{"compound": "SnGeSiN4", "space_group": "Pm", "system": "+1.5% biaxial strain in the (100) plane", "method": "PET-OMAD-S (machine-learned potential)", "volume [Å³/atom]": 13.2}
{"compound": "orthorhombic HgZnSeTe", "space_group": "Pmm2", "system": "(001)-plane biaxial strain: +4.5%", "method": "GGA-PBEsol", "volume [Å³/atom]": 28.8}
{"compound": "rhombohedral TaLi7O6", "space_group": "R3", "system": "-1.5% uniaxial strain parallel to [1-100]", "method": "PET-OMat-S (machine-learned potential)", "volume [Å³/atom]": 9.4}
{"compound": "berlinite AlPO4", "method": "GGA-PBE", "volume [Å³/atom]": 13.8, "expt.": "volume 12.88 Å³/atom (298 K, diffraction)"}
{"compound": "trigonal Mo4SSe7", "space_group": "P3m1", "system": "(0001)-plane biaxial strain: -1.2%", "method": "PBE+D3(BJ)", "volume [Å³/atom]": 19.0}
{"compound": "trigonal InTlN2", "space_group": "P3m1", "system": "(10-10)-plane biaxial strain: +2%", "method": "GGA-PBE", "volume [Å³/atom]": 18.0}
{"compound": "InAl2As3", "space_group": "P3m1", "method": "PET-MAD-S 1.6 (machine-learned potential)", "volume [Å³/atom]": 24.7}
{"compound": "monoclinic ZnMnS2", "space_group": "Cm", "method": "GGA-PBEsol", "volume [Å³/atom]": 19.5}
{"compound": "orthorhombic Cd2Hg2SeSTe2", "space_group": "Pmm2", "method": "PW91", "volume [Å³/atom]": 32.8}
{"compound": "orthorhombic InB2P3", "space_group": "Cmcm", "method": "PET-OMat-S (machine-learned potential)", "remark": "doubtful: it relaxed to a cell whose proportions differ from the given one's by over 8%", "volume [Å³/atom]": 19.7}
{"compound": "monoclinic ScLaSi2O7", "space_group": "C2", "method": "PET-MAD-S 1.6+D3(BJ) (machine-learned potential)", "volume [Å³/atom]": 12.6}
{"compound": "hexagonal VN", "space_group": "P6_3/mmc", "system": "(0001)-plane biaxial strain: -1%", "method": "PET-OMat-S (machine-learned potential)", "volume [Å³/atom]": 8.5, "expt.": "unstrained VN (Fm-3m): volume 8.79 Å³/atom (diffraction)"}
{"compound": "4H-Cu", "method": "GGA-PBEsol", "volume [Å³/atom]": 11.3, "expt.": "Cu (Fm-3m): volume 11.49 Å³/atom (180 K, diffraction)"}
{"compound": "trigonal ScGaIn2N4", "space_group": "P3m1", "method": "MACE-MPA-0 (machine-learned potential)", "volume [Å³/atom]": 14.6}
{"compound": "HgZnSe2", "space_group": "P63mc", "system": "P3m1 order with 50% unlike pairs", "method": "GGA-PBE", "volume [Å³/atom]": 27.1}
{"compound": "Cu2InGaO4", "space_group": "P-3m1", "method": "GGA-PBE", "volume [Å³/atom]": 12.7}
{"compound": "monoclinic Ge3SiO8", "space_group": "P2", "system": "(001)-plane biaxial strain: -0.5%", "method": "GGA-PBE", "volume [Å³/atom]": 9.1}
{"compound": "AlB7P8", "space_group": "P-6m2", "system": "at 6 GPa", "method": "GFN1-xTB (tight binding)", "volume [Å³/atom]": 14.5}
{"compound": "trigonal TiWC2", "space_group": "P3m1", "method": "GGA-PBE", "volume [Å³/atom]": 12.5}
{"compound": "Pb2SnSe3", "space_group": "Cmmm", "method": "PET-OMAD-S (machine-learned potential)", "volume [Å³/atom]": 27.8}
{"compound": "rhombohedral Mo3W2Nb2", "space_group": "R3m", "method": "GGA-PBEsol", "volume [Å³/atom]": 16.4}
{"compound": "zinc-blende AlAs", "space_group": "F-43m", "method": "r2SCAN+D4", "volume [Å³/atom]": 22.6, "expt.": "volume 22.67 Å³/atom (diffraction)"}
{"compound": "trigonal NbTaTiC3", "space_group": "P3m1", "method": "PET-OMat-S (machine-learned potential)", "volume [Å³/atom]": 11.0}
{"compound": "tetragonal VBiO4", "space_group": "P4/nbm", "system": "+2.4% uniaxial strain parallel to [100]", "method": "MACE-MPA-0 (machine-learned potential)", "volume [Å³/atom]": 13.2, "expt.": "unstrained VBiO4 (Pbcn): volume 13.51 Å³/atom (diffraction)"}